Computed values

1. InGaSSe (P3m1), +1.2% biaxial strain in the (0001) plane: MACE-MPA-0+D3(BJ) (machine-learned potential) (remark: without LO-TO splitting) highest optical phonon frequency at Γ 292 1/cm
2. B2NP (R3m), (0001)-plane biaxial strain: -0.75%: PET-OMAD-S (machine-learned potential) (remark: without LO-TO splitting) highest optical phonon frequency at Γ 997 1/cm
3. ordered InP0.5Sb0.5 (P-4m2): SevenNet-l3i5 (machine-learned potential) (remark: without LO-TO splitting) highest optical phonon frequency at Γ 303 1/cm
4. LaTeCl (P4/nmm), -3.6% uniaxial strain along [110]: PET-OMat-S (machine-learned potential) (remark: without LO-TO splitting) highest optical phonon frequency at Γ 259 1/cm
5. ordered Cd0.5Hg0.5Te (P-4m2), under an applied pressure of 4 GPa: PBE+D3 (remark: without LO-TO splitting) highest optical phonon frequency at Γ 173 1/cm
6. ordered In0.75Ga0.25Se0.75S0.25, free-standing 2D crystal, in-plane strain: -0.75%, biaxial: DFT (PBEsol) (remark: without LO-TO splitting) highest optical phonon frequency at Γ 302 1/cm
7. YCu2InO4 (C2/m): MACE-MPA-0 (machine-learned potential) (remark: without LO-TO splitting) highest optical phonon frequency at Γ 623 1/cm
8. alpha-quartz SiO2 (P3221), -2% biaxial strain in the (0001) plane: non-SCC DFTB (tight binding) (remark: without LO-TO splitting) highest optical phonon frequency at Γ 1170 1/cm; vs measured: unstrained SiO2 (P3221): highest zone-centre phonon 1157 cm⁻¹ (1.5 K, infrared reflectivity fit)
9. In3GaP4 (Amm2): DFT (PBE) (remark: without LO-TO splitting) highest optical phonon frequency at Γ 328 1/cm
10. wurtzite MgTe (P63mc), +1.5% biaxial strain in the (0001) plane: DFT (PBE) (remark: without LO-TO splitting) highest optical phonon frequency at Γ 248 1/cm
11. GeSe2 (germanium diselenide), free-standing 2D crystal, in-plane strain: +3.2%, biaxial: PBE+D3(BJ) (remark: without LO-TO splitting) highest optical phonon frequency at Γ 284 1/cm
12. Cs3Cl2Br (Immm): vdW-DF-cx (remark: without LO-TO splitting) highest optical phonon frequency at Γ 118 1/cm
13. Ga6SbAs5 (P3m1): MACE-MPA-0+D3(BJ) (machine-learned potential) (remark: without LO-TO splitting) highest optical phonon frequency at Γ 259 1/cm
14. ordered Sc0.75Al0.25N (P-43m), uniaxial [110] strain of +0.75%: r2SCAN meta-GGA (remark: without LO-TO splitting) highest optical phonon frequency at Γ 637 1/cm
15. ZnSiO3 (zinc metasilicate) (R32): SevenNet-l3i5 (machine-learned potential) (remark: without LO-TO splitting) highest optical phonon frequency at Γ 772 1/cm
16. CuAlTe2 (copper aluminum ditelluride) (P3m1), ε_biax = -3% in the (0001) plane, all other strains zero: AM05 (remark: without LO-TO splitting) highest optical phonon frequency at Γ 362 1/cm
17. HgTe (mercury telluride) (P3_221), under an applied pressure of 0.5 GPa: MACE-MPA-0 (machine-learned potential) (remark: without LO-TO splitting) highest optical phonon frequency at Γ 165 1/cm; vs measured: HgTe (zinc blende, F-43m): highest zone-centre phonon 116 cm⁻¹ (film, 1.5 K, resonant Raman scattering)
18. NaSb (sodium antimonide) (P4/mmm), same cell size and shape as NaPb: MACE-MPA-0 (machine-learned potential) (remark: without LO-TO splitting) highest optical phonon frequency at Γ 137 1/cm
19. ScTaO4 (scandium tantalate) (Cmmm): SevenNet-l3i5 (machine-learned potential) (remark: without LO-TO splitting) highest optical phonon frequency at Γ 789 1/cm
20. PbHgTe2 (R-3m): optB88-vdW (remark: without LO-TO splitting) highest optical phonon frequency at Γ 100 1/cm
21. Ta2S5 (tantalum sulfide) (I4/mmm): WC (remark: without LO-TO splitting) highest optical phonon frequency at Γ 541 1/cm
22. tetragonal diplatinum silicide, (001)-plane biaxial strain: +1%: DFT (PBEsol) (remark: without LO-TO splitting) highest optical phonon frequency at Γ 337 1/cm
23. AsI3 (R-3), at 1 GPa: r2SCAN+D3(BJ) (remark: without LO-TO splitting) highest optical phonon frequency at Γ 205 1/cm; vs measured: AsI3 (R-3) at ambient pressure: highest zone-centre phonon 216 cm⁻¹ (solid-state vibrational spectra)
24. zinc-blende aluminum nitride: RPBE+D4 (remark: without LO-TO splitting) highest optical phonon frequency at Γ 670 1/cm; vs measured: AlN (F-43m): highest zone-centre phonon 646 cm⁻¹ (film, infrared spectroscopic ellipsometry)
25. ordered Mg0.25Cd0.25Zn0.5O (Amm2), uniaxial [010] strain of +1.5%: DFT (PBE) (remark: without LO-TO splitting) highest optical phonon frequency at Γ 555 1/cm
26. hexagonal WC (P-6m2): PET-OMat-S (machine-learned potential) (remark: without LO-TO splitting) highest optical phonon frequency at Γ 613 1/cm
27. cubic titanium disulfide, ε_biax = +2.25% in the (001) plane, all other strains zero: DFT (PBE) (remark: without LO-TO splitting) highest optical phonon frequency at Γ 355 1/cm
28. BiAl3O6 (R3): DFT-LDA (remark: without LO-TO splitting) highest optical phonon frequency at Γ 748 1/cm
29. delta′-NbN (P63/mmc), +1% biaxial strain in the (0001) plane, other dimensions held: PET-OMat-S (machine-learned potential) (remark: without LO-TO splitting) highest optical phonon frequency at Γ 630 1/cm
30. Co2CuAl intermetallic (P4/mmm): PET-OMat-S (machine-learned potential) (remark: without LO-TO splitting) highest optical phonon frequency at Γ 318 1/cm
31. α-tungsten trioxide (P4/nmm), (001)-plane biaxial strain: -3%: r2SCAN meta-GGA (remark: without LO-TO splitting) highest optical phonon frequency at Γ 1146 1/cm
32. InPb3 intermetallic (Fm-3m): PET-OMat-S (machine-learned potential) (remark: without LO-TO splitting) highest optical phonon frequency at Γ 64 1/cm